r2SCAN predicts that a (100) slab of tetragonal TiPt₃ (space group No. 139) (film thickness 5.8 Å) has a workfunction of 4.79 eV. When TiPt3 (Pm-3m) is measured, the work function is 5.02 eV (single crystal, (111) face, ultraviolet photoelectron spectroscopy).

r2SCAN gives a (110) slab of tetragonal MnFe₂Ni (space group No. 99) (film thickness 6.9 Å) (remark: doubtful) a workfunction of 4.48 eV.